## HfZrW2Mo2 (space group Imm2), +1.5% biaxial strain in the (001) plane
vdW-DF-C09 results
volume per atom: 18.2 Å³/atom

## HfPtSe4 (space group C2/m), -1.5% biaxial strain in the (100) plane
rev-vdW-DF2 results
volume per atom: 23.1 Å³/atom

## Cu2InAlO4 (space group P-3m1)
PBE results
volume per atom: 12.1 Å³/atom

## LaRhSi3 (space group I4mm)
rev-vdW-DF2 results
volume per atom: 18.3 Å³/atom

## In3GaSe3S (space group P3m1), at 8 GPa
PET-OMat-S+D3(BJ) (machine-learned potential) results
volume per atom: 23.1 Å³/atom

## cesium hexafluorobismuthate (CsBiF6) (space group R-3)
PBE results
volume per atom: 20.8 Å³/atom
observed: volume = 18.78 Å³/atom (diffraction)

## CaMnSnO4 (space group Imma), +2% uniaxial strain along [100]
MACE-MPA-0 (machine-learned potential) results
volume per atom: 14.4 Å³/atom

## layered Li2MnO3, -3% biaxial strain in the (001) plane
LDA results
volume per atom: 7.4 Å³/atom
observed: unstrained Li2MnO3 (C2/m): volume = 8.24 Å³/atom (diffraction)

## Nb3WO8 (space group Cmmm), -1% biaxial strain in the (010) plane
r²SCAN results
volume per atom: 11.5 Å³/atom

## Mg2SnSiO6 (space group R3)
PBE results
volume per atom: 10.3 Å³/atom

## W3Ge2Si4 (space group Cm)
r²SCAN results
volume per atom: 14.0 Å³/atom

## ZrNb4N5 (space group I4/mmm)
PET-OMat-S (machine-learned potential) results
volume per atom: 11.3 Å³/atom

## Ba2ZrTiO6 (space group P4/mmm), started as P4/mmm
MACE-MPA-0 (machine-learned potential) results
volume per atom: 14.2 Å³/atom

## W2HfS6 (space group P3m1)
PBE+D3(BJ) results
volume per atom: 18.4 Å³/atom

## Hg2Mg2SeSTe2 (space group Pmm2)
LDA results
volume per atom: 28.7 Å³/atom

## cadmium gallate spinel, -1% uniaxial strain along [110]
GFN1-xTB (tight binding) results
volume per atom: 12.2 Å³/atom

## tetragonal calcium chloride
MACE-MPA-0 (machine-learned potential) results
volume per atom: 29.3 Å³/atom
observed: CaCl2 (Pnnm): volume = 28.09 Å³/atom (diffraction)

## CoAl6 (space group I4/mmm)
PET-OMat-S (machine-learned potential) results
volume per atom: 15.1 Å³/atom

## Fe2CoNi (space group P4/mmm), -1.5% uniaxial strain along [100]
PET-OMat-S (machine-learned potential) results
volume per atom: 11.3 Å³/atom

## ordered Cd0.75Zn0.25S (space group P-43m), at 6 GPa
LDA results
volume per atom: 21.1 Å³/atom

## MgCd2S3 (space group P63mc), +2% biaxial strain in the (10-10) plane
r²SCAN results
volume per atom: 24.9 Å³/atom

## Si3C (space group P3m1), +2.4% biaxial strain in the (0001) plane
PBEsol results
volume per atom: 15.4 Å³/atom

## vaterite calcium carbonate (Ama2 model), -1% biaxial strain in the (001) plane
PBE results
volume per atom: 12.7 Å³/atom
observed: unstrained CaCO3 (Ama2): volume = 12.51 Å³/atom (293 K, diffraction)

## ordered Sc0.875In0.125N (space group C2/m), -0.5% biaxial strain in the (010) plane
r2SCAN+D3(BJ)-ATM results
volume per atom: 11.4 Å³/atom

## W2Mo2Se7Te (space group Pm)
GFN1-xTB (tight binding) results
remark: doubtful: it relaxed to a cell whose proportions differ from the given one's by over 8%
volume per atom: 19.3 Å³/atom

## MgCdS2 (space group R3m), +1% biaxial strain in the (0001) plane
PBE results
volume per atom: 24.8 Å³/atom

## TaCr3VN5 (space group Cm), +3.6% uniaxial strain along [010]
SCAN results
volume per atom: 8.9 Å³/atom

## RuNi3Ge3Si (space group Pm), -1.2% biaxial strain in the (001) plane
PBEsol results
volume per atom: 13.0 Å³/atom

## w-boron nitride, -1.6% uniaxial strain along [11-20]
PBE results
volume per atom: 5.9 Å³/atom
observed: unstrained BN (F-43m): volume = 5.91 Å³/atom (diffraction)

## ordered Si0.125Ge0.875 (space group Cm), at 2 GPa
PBE results
volume per atom: 22.8 Å³/atom

## Au3Ag2Sn (space group C2/m)
PET-OMat-S (machine-learned potential) results
volume per atom: 19.0 Å³/atom

## diamond cubic silicon (space group Fd-3m)
PBE results
volume per atom: 20.5 Å³/atom
observed: volume = 20.02 Å³/atom (300 K, diffraction)